Calculated properties

crystal, symmetry, system, measured, method, remark, result
zirconia, "P42/nmc, #137", -, band gap 5.8 eV (tetragonal), PBE0, -, calculated bandgap 6.5 eV
δ-tungsten carbide, -, -, "C33 972 GPa (single crystal), C44 328 GPa (single crystal, ultrasonic pulse-echo)", rev-vdW-DF2, -, stiffness matrix element C33 957 GPa; stiffness matrix element C44 308 GPa; stiffness matrix element C66 237 GPa
KGaSnSe4 (potassium gallium tin selenide), "I222, #23", -, -, HSE06+D3, -, cell length a 6.379 Å; unit cell dimension b 7.963 Å; unit-cell edge length c 7.966 Å
AlB2-type tantalum diboride, -, -, "bulk modulus 336.3 GPa (AlB2-type hexagonal, powder, equation of state from high-pressure X-ray diffraction)", GGA-PBE, -, compression modulus 305 GPa
wurtzite aluminum nitride, -, -, "shear modulus 135 GPa (isotropic average of measured elastic constants), Young's modulus 345 GPa (hexagonal), Poisson's ratio 0.24 (ceramic, 298 K, hot-pressed), C11 390 GPa (wurtzite), C12 149 GPa (wurtzite, 298 K), C13 98.9 GPa (single crystal, ultrasonic pulse-echo)", r²SCAN+D4, -, rigidity modulus μ of the isotropic aggregate 133 GPa; isotropic Young's modulus 331 GPa; aggregate Poisson's ratio 0.242; stiffness matrix element C11 413 GPa; stiffness matrix element C12 141 GPa; stiffness matrix element C13 108 GPa
defect chalcopyrite zinc gallium selenide, "I-4, #82", -, "a = 5.496, c = 10.99 Å (thiogallate)", HSEsol, -, cell length a 5.512 Å; unit-cell edge length c 10.822 Å
molybdenum sesquisulfide, "P21/m, #11", -, -, revPBE, -, magnetic moment per atom 0.0 μB per atom
defect chalcopyrite zinc indium telluride, -, -, "a = 6.122, c = 12.24 Å (defect chalcopyrite, 298 K)", r²SCAN+D3, -, cell length a 6.161 Å; unit-cell edge length c 12.348 Å
Y-Au compound YAu2, "I4/mmm, #139", -, "a = 3.691, c = 8.959 Å (MoSi2 type)", r²SCANh, -, cell length a 3.721 Å; unit-cell edge length c 9.005 Å
Ba3Dy2P4S16, Pbcn, -, -, GGA-PBE, 4f levels left out, calculated minimum direct band gap 2.39 eV
siderite (iron carbonate), -, -, "formation enthalpy -752 kJ/mol (siderite, 298 K)", "BEEF-vdW, with its ensemble's spread", -, E_f -1.2 eV per atom
CuSe3Br, "Pmna, #53", -, -, revPBE, it relaxed far from the starting structure, stiffness matrix element C33 24.6 GPa; stiffness matrix element C44 8.5 GPa; stiffness matrix element C66 2.6 GPa
cubic scandium oxide, -, on the r2SCAN structure, band gap 5.9 eV (single crystal), DD-RSH-CAM, -, calculated bandgap 7.2 eV
Cr3B4 (chromium boride), "Immm, #71", -, -, HSE06+D3, in its own antiferromagnetic order, magnetic moment per atom 0.0 μB per atom
orthorhombic cesium lead bromide, -, -, -, B3LYP, -, calculated bandgap 3.3 eV
claudetite I (arsenic trioxide), -, -, "formation enthalpy -156.2 kcal/mol (claudetite, single crystal, 298 K)", "BEEF-vdW, with its ensemble's spread", -, E_f -1.2 eV per atom
1:2 ordered perovskite barium magnesium tantalate, -, -, volume 13.65 Å³/atom (diffraction), HSE06+D3, -, volume 13 A^3/atom
β-uranium trioxide, -, -, -, revPBE, it relaxed far from the starting structure, cell length a 4.357 Å; unit cell dimension b 14.578 Å; unit-cell edge length c 11.226 Å; unit cell parameter beta 84.33 degrees
buetschliite (K2CaC2O6), -, -, "bulk modulus 46.9 GPa (single crystal, 295 K, single-crystal and powder synchrotron XRD in a diamond anvil cell)", B3LYP, -, compression modulus 44 GPa
CdNa2Ge2Se6, "Cc, #9", on the r2SCAN+rVV10 structure, -, LAK, -, calculated minimum direct band gap 2.20 eV
zinc-blende InAs, F-43m, -, band gap 0.36 eV, r²SCAN+D3, -, calculated bandgap 0.2 eV
GaNb4S8 (gallium niobium sulfide), "F-43m, #216", -, -, revPBE+D3, -, Nb spin magnetic moment m_s 0.00 Bohr magnetons
sodium indate, "R-3m, #166", -, band gap 3.9 eV (powder), B3LYP, -, calculated bandgap 3.8 eV
α-cobalt orthosilicate, -, -, -, r²SCAN+U, -, stiffness matrix element C33 307 GPa; stiffness matrix element C44 67.4 GPa; stiffness matrix element C66 53.5 GPa